Within DFT-PBEsol, MgCo6Ge6 (P6/mmm) (biaxial ε∥ = +1%, (10-10) plane) is found to have a volume of 12.8 Å3/atom. Experimentally, unstrained MgCo6Ge6 (P6/mmm) has a volume of 13.27 Å³/atom (diffraction).

Within DFT-PBE, Al5Ga3N8 (P-4) is found to have a volume of 11.1 Å3/atom.

Within vdW-DF2, HfTi2SiO8 (Pm) is found to have a volume of 11.0 Å3/atom.

Within PET-MAD-S 1.6 (machine-learned potential), NbTiCSi (P4/mmm) (under an applied pressure of 1.5 GPa) is found to have a volume of 13.5 Å3/atom.

Pb2HfZrO6 (Fm-3m) was studied in DFT (r2SCAN), where its volume equals 14.3 Å3/atom.

Within PET-OMat-S (machine-learned potential), Ta2VC3 (Immm) is found to have a volume of 10.6 Å3/atom.

SiGe5Sb8 (Pm) was studied in DFT (LDA), where its volume equals 29.2 Å3/atom.

LuIn2GaO6 (R3) was studied in SevenNet-l3i5 (machine-learned potential), where its volume equals 12.5 Å3/atom.

GaAlO3 (Cm) (-1% biaxial strain in the (001) plane) was studied in DFT-PBE, where its volume equals 10.2 Å3/atom.

Within PET-OMAD-S (machine-learned potential), red lead (Pb3O4) (+1% [100] uniaxial strain) is found to have a volume of 18.8 Å3/atom. Experiment gives unstrained Pb3O4 (P42/mbc) a volume of 18.20 Å³/atom (293 K, diffraction).

Within PBE+D3(BJ), VWSSe3 (P3m1) is found to have a volume of 18.9 Å3/atom.

MoWO6 (P4mm) (+1.5% [100] uniaxial strain) was studied in PET-MAD-S 1.6 (machine-learned potential), where its volume equals 14.1 Å3/atom.

Within PBE+D3(BJ), Pt3SSe5 (R3) is found to have a volume of 19.4 Å3/atom.

GeSi3 (Fmm2) (-1% uniaxial strain along [001]) was studied in GFN1-xTB (tight binding), where its volume equals 23.6 Å3/atom.

Within DFT-PBE, In8SeSTe6 (Cmm2) (at 4.5 GPa) is found to have a volume of 27.4 Å3/atom.

GaAl5P5As (Cm) was studied in PET-OMat-S (machine-learned potential), where its volume equals 21.3 Å3/atom.